Simulation summary

Compound; Symmetry; System; lab value; Method; Remark; Mean atomic volume [Å³/atom]
In3NP2; P3m1; -; -; PBEsol+D3(BJ); -; 21.8
rutile HfO2; -; -; HfO2 (P21/c): volume 11.53 Å³/atom (diffraction); LDA; -; 12.2
Al2PAs; R3m; -; -; PBE; -; 22.2
Zn7S4Se3; R3m; +1.5% equibiaxial strain in (0001); -; Stillinger-Weber (force field); -; 21.5
BN; Fmm2; -; BN (F-43m): volume 5.91 Å³/atom (diffraction); optB88-vdW; -; 8.9
Pb2SnTiO6 (lead tin titanium oxide); Imm2; -; -; PBEsol+U; -; 13.2
Sc2GaAl3N6 (scandium gallium aluminum nitride); Cm; uniaxially strained by +1% along [100]; -; PBEsol; -; 9.6
HfSiO4; I41md; -; HfSiO4 (I41/amd): volume 10.73 Å³/atom (diffraction); SevenNet-l3i5 (machine-learned potential); -; 10.4
CdHgS2 (cadmium mercury sulfide); P3m1; +1.6% equibiaxial strain in (10-10); -; PBEsol; -; 25.5
α-CsPbBr3; -; -; volume 40.45 Å³/atom (diffraction); CHGNet 0.3.0 (machine-learned potential); -; 43.8
YCuOS; P-6m2; -; -; SevenNet-l3i5 (machine-learned potential); -; 21.3
BeO (beryllium oxide); P4_2/mnm; -; volume 6.97 Å³/atom (diffraction); r2SCAN; -; 7.1
GaInO3 (gallium indium oxide); R3c; -; GaInO3 (P63/mmc): volume 11.42 Å³/atom (diffraction); AM05; -; 11.2
Mn3PdN; P-4m2; -; Mn3PdN (Pm-3m): volume 12.60 Å³/atom (diffraction); MACE-MPA-0 (machine-learned potential); doubtful; 11.9
Ba2BiTaO6 (barium bismuth tantalum oxide); Pmm2; -; -; SevenNet-0 (machine-learned potential); -; 18.3
KBiZr2O6 (potassium bismuth zirconium oxide); Pmm2; -; -; PBE; -; 14.8